SrCaYAgSe4 in P2/m, -1.6% biaxial strain in the (001) plane by MACE-MPA-0 (machine-learned potential) → mean atomic volume 26.3 Å³ per atom
rhombohedral ordered In0.4Al0.6As0.2P0.8 in R3m, #160 by PET-OMAD-S (machine-learned potential) → E_form -0.38 eV atom⁻¹
monoclinic CsLiHfBr4Cl2 in C2, #5 by SG4 (remark: doubtful) → electron band mass 2.85 m₀
CrB-type nickel monoboride, +1.5% shear strain between [010] and [100] by hybrid DFT (HSE06) → DOS near EF (about ±0.2 eV) 0.190 states/eV per atom, avg. Fermi velocity vF 6.689 10⁵ m/s, strain energy per atom 0.813 meV atom⁻¹, τ 2.192 GPa
In3AlP2Sb2 in Cmm2 by PET-OMAD-S (machine-learned potential) (remark: without LO-TO splitting) → maximum zone-center phonon frequency (no LO-TO splitting) 366 cm^-1
orthorhombic CsRbLi4BiSb in Pmm2, #25 by DFT (LDA) → electron band mass 0.16 m₀
TaW3 in Cmcm by hybrid DFT (HSE06) → theoretical band gap 0.00 eV
Mg2PN3 in Cmc21, +0.5% uniaxial strain along [001] by DFT (r2SCAN) → a-axis length 9.713 Å, b 5.644 Å, cell length c 4.731 Å, ρ 3.114 g cm⁻³, mean nearest-neighbour (NN) spacing 1.780 Å, shortest P–X distance (X in the first shell) 1.617 Å; vs measured: Mg2PN3 (Cmc21): a = 9.759, b = 5.635, c = 4.743 Å (diffraction, on the paper's own axes)
rhombohedral Cd3Zn4Se7 in R3m, #160 by hybrid DFT (HSE06) → mean atomic volume 25.6 Å³ per atom
orthorhombic ZnGeN2 in Pna21, +0.75% biaxial strain in the (001) plane by DFT (r2SCAN) → d_max from Ge to its first coordination shell 1.873 Å, strain perpendicular to the (001) plane -0.365 %
hexagonal VRh3 in P6_3/mmc, #194 by DFT (r2SCAN) → electrical resistivity at 300 K 12.6 μΩ cm
trigonal TlPbGaF6 in P3, #143 by DFT (r2SCAN) → E_form -2.59 eV atom⁻¹
cubic ordered Ti0.5Hf0.5Zn2 in F-43m, #216, on the lattice of TiNbZn4 by DFT (r2SCAN) → DOS near EF (about ±0.2 eV) 0.380 states/eV per atom, spin polarisation of the electronic states near the Fermi level 9.73 %, maximum site-projected spin moment 1.477 μ_B
TiTaAlN in P-6m2 by MS-B86bl → E_form -0.88 eV atom⁻¹
RbLaIn2Cl6 in R3, +1.6% biaxial strain in the (10-10) plane by DFT-PBEsol → strain energy per atom 0.453 meV atom⁻¹, direction-averaged in-plane stress σip (positive for tension) 0.132 GPa
monoclinic Ta6O in C2/m, #12 by DFT-PBEsol → mean atomic volume 16.0 Å³ per atom